Formula, Space group, Case, Method, Remark, Result, experimental value
Zr2NiSi2, "Immm, No. 71", on the lattice of Zr2PdSi2, DFT (LDA), -, DOS within ~0.2 eV of E_F 0.829 states/eV per atom, -
KAg3HgC6N6, P312, -, DFT (r2SCAN), doubtful: it relaxed to a cell whose proportions differ from the given one's by over 8%, directional harmonic mean hole mass ⟨1/m_h*⟩⁻¹ 0.835 m_0, -
Pb3Sc4O9, "R3, No. 146", -, SevenNet-0+D3(BJ) (machine-learned potential), -, lowest Γ-point phonon frequency excluding acoustic modes (imaginary reported as negative) -41.14 1/cm, -
Ca2Si3O8, C2/m, +1% biaxial strain in the (001) plane, B3PW91, -, calculated minimum direct band gap 6.871 eV; median optical transition energy 14.82 eV, -
Ba3Sc2Cr2As2O5, "I4/mmm, No. 139", -, DFT (r2SCAN), -, calculated VBM–CBM gap 0.00 eV, -
TiCrP, "P-62m, No. 189", +2.4% biaxial strain in the (0001) plane, HSEsol, -, calculated VBM–CBM gap 0.00 eV, -
Ti6RhPd, Pm-3, -, HSE12s, -, calculated VBM–CBM gap 0.00 eV, -
Lu2O2Cl5, "Cmmm, No. 65", -, DFT (r2SCAN), -, DOS within ~0.2 eV of E_F 1.592 states/eV per atom, -
RbSrSb, "P63/mmc, No. 194", -, MACE-MPA-0 (machine-learned potential), -, lowest Γ-point phonon frequency excluding acoustic modes (imaginary reported as negative) 51.42 1/cm, -
MgHfTiO5, "Cmc21, No. 36", +0.8% biaxial strain in the (001) plane, GLLB-SC, -, calculated VBM–CBM gap 5.41 eV, -
In3AlN2Sb2, "Cm, No. 8", -, DFT-PBEsol, -, V/N 21.9 Å^3/atom, -
Mg3SnSi2O8, "C2/m, No. 12", -, hybrid DFT (HSE06), -, unit-cell parameter a 11.78 Å; cell length b 5.826 Å; c 4.952 Å; theoretical density 3.687 g/cm3; avg. NN distance r_NN 1.779 Å; β (conventional cell) 95.16 °, -
Er3GaO, Pm-3m, -, sX-LDA, -, largest local spin magnetic moment μ_spin 3.066 μ_B, -
Cd3SeTe2, "P-3m1, No. 164", -, WC, -, DOS within ~0.2 eV of E_F 0.413 states/eV per atom, -
RuIr2Co2, "P-3m1, No. 164", spins 120° spiral, DFT-PBEsol, doubtful, E − E(parallel-spin start) 190.7 meV per Co atom, -
SrPd2SnP, "I4mm, No. 107", -2.4% biaxial strain in the (001) plane, DFT (r2SCAN), -, unit-cell parameter a 4.348 Å; c 10.72 Å; theoretical density 7.380 g/cm3; avg. NN distance r_NN 2.657 Å; distance from tin to the closest atom in its first coordination shell 2.661 Å; largest Sn–ligand distance in the first coordination shell 2.690 Å, -
Pd6MnNiS8, "P2/m, No. 10", -, DFT (r2SCAN), -, DOS within ~0.4 eV of E_F 0.257 states/eV per atom; spin polarization near the Fermi level 3.57 %; largest local spin magnetic moment μ_spin 3.987 μ_B, -
MgTl2SiTeSe3, "Cm, No. 8", -, DFT-PBEsol, -, V/N 26.8 Å^3/atom, -
Mg3PdAu5Zn3, Imm2, +1.5% uniaxial strain along [100], v2-sregTM, -, calculated VBM–CBM gap 0.00 eV, -
Ti2VNi3, "R-3m, No. 166", +1% uniaxial strain along [1-100], DFT (LDA), -, DOS within ~0.2 eV of E_F 1.383 states/eV per atom, -
magnesium orthostannate, "C2/m, No. 12", -, DFT-PBEsol, doubtful, directional harmonic mean hole mass ⟨1/m_h*⟩⁻¹ 2.879 m_0, -
La3Au3Al4Ga2, "Cm, No. 8", -, PET-OMat-S (machine-learned potential), -, V/N 22.6 Å^3/atom, -
C18H14N2S4, "P21/c, No. 14", -0.5% biaxial strain in the (100) plane, r2SCAN+D3(BJ), -, unit-cell parameter a 8.453 Å; cell length b 12.74 Å; c 7.889 Å; theoretical density 1.551 g/cm3; avg. NN distance r_NN 1.250 Å; distance from sulfur to the closest atom in its first coordination shell 1.720 Å, "C18H14N2S4 (P21/c): a = 8.506, b = 13.054, c = 7.966 Å (295 K, X-ray diffraction, on the paper's own axes)"
ScHf2Fe9, "R-3m, No. 166", -4.5% uniaxial strain along [0001], DFT-PBEsol, -, unit-cell parameter a 4.864 Å; c 22.30 Å; theoretical density 9.865 g/cm3; avg. NN distance r_NN 2.440 Å; distance from hafnium to the closest atom in its first coordination shell 2.752 Å; largest Hf–ligand distance in the first coordination shell 3.152 Å, -